With PW91, we obtain for the chalcopyrite cadmium germanium arsenide (110) surface (4.3 Å thick film) an ionization energy of 5.2 eV. Calculations on a 2D slab of ordered W₀.₅Mo₀.₅S₂ (space group C2/m, monoclinic) (number of layers: 3) with HSE06@PBE yield an ionization energy of 5.4 eV. Calculations on the ZnCdMg₂O₄ (112̄0) surface (space group P3m1, trigonal) (5.0 Å thick film) with PBEsol yield an ionization energy of 5.7 eV. Calculations on a 2D slab of SnPbO₂ (space group P4mm, tetragonal) (1-layer slab) with HSE06@PBE (remark: doubtful) yield an ionization energy of 6.3 eV. Calculations on neutral V_S (next to 2 Nb and 1 W) in a sheet of ReWNbS₆ (27-atom supercell) with LDA yield an ionization energy of 5.8 eV. Calculations on the ordered InP₀.₅As₀.₅ (112̄0) surface (space group P3m1, trigonal) (4.2 Å thick film) with PBEsol yield an ionization energy of 5.4 eV. With WC, we obtain for the BiSbSe₃ (100) surface (space group Pnma, orthorhombic) (17.4 Å thick film) an ionization energy of 5.3 eV. Calculations on the rock-salt scandium nitride (110) surface (9.5 Å thick film) with revPBE yield an ionization energy of 2.8 eV. With r2SCAN, we obtain for the AuPS₄ (100) surface (space group I4̄, tetragonal) (9.8 Å thick film) an ionization energy of 6.1 eV. With PBEsol, we obtain for the orthorhombic magnesium silicon nitride (100) surface (space group Pna2₁, orthorhombic) (10.6 Å thick film) an ionization energy of 4.8 eV. With LDA, we obtain for a sheet of CdCl2 (space group R-3m) (4 layers) an ionization energy of 8.1 eV. With PBEsol+D3, we obtain for the Cd₄BeSe₂Te₃ (010) surface (space group Cm, monoclinic) (8.7 Å thick film) an ionization energy of 5.5 eV. Calculations on a 2D slab of W₃S₅Se (space group Cm, monoclinic) (1-layer slab) with PBE (remark: doubtful) yield an ionization energy of 5.5 eV. Calculations on a 2D slab of BiSb₃Se₂Te₄ (space group Cm, monoclinic) (1-layer slab) with PBE+D3(BJ) yield an ionization energy of 5.0 eV. With HSE06@PBE, we obtain for a 2D slab of ordered W₀.₅Mo₀.₅Se₂ (space group Pm, monoclinic) (number of layers: 4) (remark: doubtful) an ionization energy of 5.1 eV. With rev-vdW-DF2, we obtain for a 2D slab of α-germanium selenide (space group Pnma, orthorhombic) (number of layers: 4) an ionization energy of 4.7 eV. In the lab, GeSe (orthorhombic (GeS-type, Pnma)) shows an ionisation energy of 5.47 eV (photoemission). With HSEsol, we obtain for the B₂AsSb (112̄0) surface (space group P3m1, trigonal) (7.1 Å thick film) an ionization energy of 5.4 eV. With PBEsol+D3(BJ), we obtain for the ordered Ge₀.₅Si₀.₅O₂ (100) surface (space group P4̄2₁m, tetragonal) (8.7 Å thick film) an ionization energy of 8.4 eV. Calculations on the ordered Cd₀.₅Hg₀.₅Te (110) surface (space group Pmc2₁, orthorhombic) (11.9 Å thick film) with HSE06 yield an ionization energy of 5.5 eV. With PBEsol, we obtain for the (001) surface of pyrite-type OsS2 (space group Pa-3) (5.6 Å film) an ionization energy of 4.9 eV. Calculations on the (001) surface of scheelite-type NaO4I (space group I41/a) (14.7 Å film) with SCAN yield an ionization energy of 8.7 eV. With BLYP+D3(BJ), we obtain for a 2D slab of BiSbSeTe₂ (space group C2/m, monoclinic) (number of layers: 2) an ionization energy of 4.7 eV. With PBEsol, we obtain for the ordered Sb₂S₁.₅Te₁.₅ (010) surface (space group Cm, monoclinic) (4.1 Å thick film) an ionization energy of 5.1 eV. Calculations on a 2D slab of CdMgSn₂O₄ with HSE06 (remark: doubtful) yield an ionization energy of 6.0 eV.